Calculated properties

orthorhombic Mg3Ag3Au2 in No. 47 was studied in r2SCAN meta-GGA, where its cell volume per atom equals 17.6 Å^3/atom. hexagonal PtPb was studied in r2SCAN meta-GGA, where its enthalpy of formation equals -0.30 eV/atom. As measured, PtPb (P63/mmc) has a formation enthalpy of -0.3596 eV/atom (high-temperature direct synthesis calorimetry).